Simulation summary

formula  symmetry  case  theory  remark  calculated band gap [eV]  measured
Al3In2P5  I-4m2, tetragonal  -  HSE06 hybrid DFT  -  2.28  -
O3-NaCoO2  R-3m  -  DFT (PBEsol)  doubtful  0.82  -
GaInNa2H4  Amm2, orthorhombic  uniaxially strained by +2.4% along [001]  DSH  -  1.83  -
Be4Te3Se  Amm2  +3% biaxial strain in the (010) plane, other dimensions held  HISS  -  2.83  -
CaCdH2O2F2  Pm  -  HSE06 hybrid DFT  -  5.02  -
Al2NP  P-4m2, tetragonal  -  DSH  -  2.35  -
Ca2N2F  C2/c  +2% biaxial strain in the (001) plane  HSE06 hybrid DFT  -  0.00  -
CsCl2  C2/m, monoclinic  -  AK13  -  2.60  -
KLiI2  Cmcm  -  WC  -  3.72  -
ZnAg2  I4/mmm, tetragonal  under biaxial strain of +2.4% in the (100) plane  HSE12s  -  0.00  -
K5H4F  R-3m  -  OFR2  -  3.64  -
Cu6Mg2C  Fm-3m, cubic  -  HSE06 hybrid DFT  -  0.00  -
AlRu  P21/m  on the lattice of AlCu  HSE06 hybrid DFT  -  0.00  unstrained AlRu (Pm-3m): band gap 0 eV (metallic, no gap)
AgKCsSb  P21/m, monoclinic  ε_biax = -3.6% in the (001) plane, all other strains zero  DFT (PBEsol)  -  0.97  -
GaHf2N  P63/mmc, hexagonal  uniaxially strained by +0.5% along [1-100]  DFT (PBEsol)  -  0.00  -
La4Al4SeS  C2/m  -  r2SCAN+rVV10  -  0.00  -
CoNbGe  P63mc, hexagonal  -  HSE12s+SOC  -  0.00  -
Pb2CuAs3  Cc, monoclinic  ε_biax = +3% in the (010) plane, all other strains zero  HISS+SOC  -  0.00  -
double perovskite TaAlSr2O6  Fm-3m, cubic  -  GW (G0W0 from r2SCAN)  -  5.68  -
VGeP  I4mm, tetragonal  -  HSEsol  -  0.00  -
CdY2O4  Cmcm  -  RS-DDH  -  4.94  -
Ti3S5Se  Cm, monoclinic  lattice fixed to that of Ge3S5Se  r2SCAN meta-GGA  -  0.00  -
K2Li2PtO4  C2/m  +0.5% uniaxial strain along [001]  DFT (PBEsol)  -  1.24  -
In2Au2B  Immm, orthorhombic  lattice fixed to that of Ir2In2B  HSE06 hybrid DFT  -  0.00  -